Task: estimate the r²SCAN result for Zr4TaZn3 in P4/mmm.
Answer: volume per atom 19.0 A^3/atom

Task: estimate the r²SCAN result for Sr2Pd2Pt in C2/c.
Answer: volume per atom 23.0 A^3/atom

Q: What does r²SCAN give for Mg2Pt4Cu3 in C2/m?
A: The volume per atom is 14.2 A^3/atom.

In the lab, BaSO4 (Pnma) shows a volume of 14.45 Å³/atom (diffraction).
Q: What does r²SCAN give for BaSO4 in Cmcm?
A: The volume per atom is 17.0 A^3/atom.

Task: estimate the r2SCAN+U result for Tl2NiPdCl6 in Fm-3m.
Answer: volume per atom 23.6 A^3/atom

Task: estimate the r²SCAN result for Rb4KF5 in I4/m.
Answer: volume per atom 21.7 A^3/atom

Q: What does r²SCAN give for Y2Au2Si3 in Cmcm?
A: The volume per atom is 19.0 A^3/atom.

Task: estimate the r²SCAN result for KBaPaO4 in I4mm.
Answer: volume per atom 18.7 A^3/atom

Task: estimate the r2SCAN+rVV10 result for KBiCl4 in C2/c.
Answer: volume per atom 33.3 A^3/atom

Q: What does r²SCAN give for SrPtSnSi2 in I4mm?
A: The volume per atom is 21.2 A^3/atom.

Q: What does r²SCAN give for Ti3NiRh2Ga3 in P-62m?
A: The volume per atom is 14.4 A^3/atom.

Q: What does r2SCAN+rVV10 give for Sr2MnInTe5 in Cmc21?
A: The volume per atom is 33.4 A^3/atom.

Q: What does r²SCAN give for Mn4InC2As in P-6m2?
A: The volume per atom is 12.1 A^3/atom.

Experiment gives Ni3B (Pnma) a volume of 9.48 Å³/atom (293 K, diffraction).
Q: What does r²SCAN give for Ni3B in P21/m?
A: The volume per atom is 9.3 A^3/atom.

Q: What does r²SCAN give for Hf2NiPt5 in Pbam?
A: The volume per atom is 15.6 A^3/atom.

Task: estimate the r2SCAN+U result for Li2CrO2 in Immm.
Answer: volume per atom 10.1 A^3/atom

Q: What does r²SCAN give for Y3Ag4Si4 in Immm?
A: The volume per atom is 19.8 A^3/atom.

Q: What does r²SCAN give for HfZrBi in P4/nmm?
A: The volume per atom is 23.5 A^3/atom.

Task: estimate the r²SCAN result for Sc6Ge2Te3S in C2/m.
Answer: volume per atom 22.7 A^3/atom

Q: What does r²SCAN give for Ba2UO2N2 in I4/mmm?
A: The volume per atom is 18.1 A^3/atom.

Experiment gives RbLaF4 (Pnma) a volume of 16.84 Å³/atom (295 K, diffraction).
Task: estimate the r²SCAN result for RbLaF4 in P4/mmm.
Answer: volume per atom 18.3 A^3/atom

Q: What does r²SCAN give for Hf6CuZn5 in Immm?
A: The volume per atom is 17.5 A^3/atom.

Task: estimate the r²SCAN result for LaMgPt2Zn2 in P-3m1.
Answer: volume per atom 19.2 A^3/atom

Q: What does r²SCAN give for Ca6Au5Sn in Immm?
A: The volume per atom is 24.3 A^3/atom.